Computed values

Calculations on Cr<sub>2</sub>N<sub>8</sub>Ta<sub>5</sub>W [C2/m] (NM calculation) with DFT-PBEsol yield a unit cell dimension a of 9.788 Å, a lattice parameter b of 5.737 Å, a cell parameter along the c axis of 5.645 Å, a density ρ of 13.67 g cm⁻³ and a mean NN distance of 2.141 Å.
With DFT-PBE, we obtain for DyFePd [Pnma] a unit cell dimension a of 7.020 Å, a lattice parameter b of 4.295 Å and a cell parameter along the c axis of 7.605 Å.
Calculations on AsGa<sub>4</sub>N<sub>2</sub>P [I-42m] with DFT-r2SCAN yield a unit cell dimension a of 5.049 Å, a cell parameter along the c axis of 10.03 Å, a density ρ of 5.362 g cm⁻³, a mean NN distance of 2.123 Å, a shortest N–neighbor distance in the first coordination shell of 2.057 Å and a longest N–neighbour distance in the first coordination sphere of 2.057 Å.
Calculations on Sr3ZrHf2O9 [P4/mmm] (-3% biaxial strain in the (001) plane) with DFT-PBEsol yield a unit cell dimension a of 3.990 Å, a cell parameter along the c axis of 12.51 Å, a density ρ of 7.127 g cm⁻³, a mean NN distance of 2.177 Å, a shortest O–neighbor distance in the first coordination shell of 1.995 Å and a longest O–neighbour distance in the first coordination sphere of 2.099 Å.
With DFT-PBEsol, we obtain for Bi<sub>2</sub>CsF<sub>8</sub>Rb [P2/m] a unit cell dimension a of 7.244 Å, a lattice parameter b of 4.174 Å, a cell parameter along the c axis of 7.876 Å, a density ρ of 5.778 g cm⁻³, a mean NN distance of 2.404 Å and a ∠(a, c) of the conventional cell of 107.9 deg.
With DFT-r2SCAN, we obtain for ordered InAs<sub>0.5</sub>Sb<sub>0.5</sub> [P3m1] a unit cell dimension a of 4.470 Å, a cell parameter along the c axis of 7.363 Å, a density ρ of 5.557 g cm⁻³, a mean NN distance of 2.700 Å, a shortest As–neighbor distance in the first coordination shell of 2.654 Å and a longest As–neighbour distance in the first coordination sphere of 2.706 Å.
With DFT-PBEsol, we obtain for Fe<sub>2</sub>Mn [C2/m] ((001) biaxial strain, ε = +0.75%) a unit cell dimension a of 7.773 Å, a lattice parameter b of 3.467 Å, a cell parameter along the c axis of 2.443 Å, a density ρ of 8.817 g cm⁻³, a mean NN distance of 2.426 Å and a shortest Fe–neighbor distance in the first coordination shell of 2.417 Å.
When CoFe (phase not stated) is measured, the density is 8.3 g/cm³ (Permendur, nominal 50% Co). With DFT-PBEsol, we obtain for CoFe [Cmmm] a unit cell dimension a of 2.789 Å, a lattice parameter b of 3.998 Å, a cell parameter along the c axis of 3.957 Å, a density ρ of 8.640 g cm⁻³, a mean NN distance of 2.420 Å and a shortest Fe–neighbor distance in the first coordination shell of 2.420 Å.
In experiments on CrO3 (Ama2), a = 5.743, b = 8.557, c = 4.789 Å (diffraction, on the paper's own axes) and the density is 2.74 g/cm³. With PBE+D3(BJ), we obtain for chromium trioxide [Ama2] a unit cell dimension a of 5.749 Å, a lattice parameter b of 8.479 Å, a cell parameter along the c axis of 4.782 Å, a density ρ of 2.850 g cm⁻³, a mean NN distance of 1.626 Å and a shortest O–neighbor distance in the first coordination shell of 1.581 Å.
Calculations on Ge<sub>2</sub>Pd<sub>4</sub>Si<sub>3</sub> [Amm2] with DFT-r2SCAN yield a unit cell dimension a of 3.135 Å, a lattice parameter b of 10.44 Å, a cell parameter along the c axis of 8.693 Å, a density ρ of 7.652 g cm⁻³ and a mean NN distance of 2.468 Å.
Calculations on AsNiV [Pnma] with DFT-PBE yield a unit cell dimension a of 6.115 Å, a lattice parameter b of 3.600 Å and a cell parameter along the c axis of 7.131 Å.
Calculations on AgCuCl2 [P3m1] with DFT-PBE yield a unit cell dimension a of 3.946 Å, a cell parameter along the c axis of 6.921 Å, a density ρ of 4.312 g cm⁻³, a mean NN distance of 2.398 Å, a shortest Ag–neighbor distance in the first coordination shell of 2.556 Å and a longest Ag–neighbour distance in the first coordination sphere of 2.625 Å.
Calculations on Bi<sub>2</sub>SrV [I4/mmm] ((001) biaxial strain, ε = -0.5%) with DFT-PBEsol yield a unit cell dimension a of 4.523 Å, a cell parameter along the c axis of 22.55 Å, a density ρ of 8.014 g cm⁻³, a mean NN distance of 3.069 Å, a shortest Bi–neighbor distance in the first coordination shell of 2.809 Å and a longest Bi–neighbour distance in the first coordination sphere of 3.483 Å.
With DFT-PBE, we obtain for MgZnO2 [P3m1] (+1.6% uniaxial strain along [0001]) a unit cell dimension a of 3.283 Å, a cell parameter along the c axis of 15.89 Å, a density ρ of 4.087 g cm⁻³, a mean NN distance of 1.999 Å, a shortest Zn–neighbor distance in the first coordination shell of 2.006 Å and a longest Zn–neighbour distance in the first coordination sphere of 2.024 Å.
Calculations on Cd<sub>2</sub>GeLi [F-43m] (external pressure of 4.5 GPa) with DFT-r2SCAN yield a unit cell dimension a of 6.624 Å, a density ρ of 6.956 g cm⁻³, a mean NN distance of 2.868 Å, a shortest Li–neighbor distance in the first coordination shell of 2.868 Å, a longest Li–neighbour distance in the first coordination sphere of 2.868 Å and a (V − V<sub>0</sub>)/V<sub>0</sub> of -6.818 %.
With DFT-PBE, we obtain for F<sub>12</sub>LiNaSb<sub>2</sub> [R-3m] a unit cell dimension a of 5.752 Å, a cell parameter along the c axis of 28.97 Å, a density ρ of 3.010 g cm⁻³, a mean NN distance of 1.951 Å, a shortest Na–neighbor distance in the first coordination shell of 2.294 Å and a longest Na–neighbour distance in the first coordination sphere of 2.294 Å.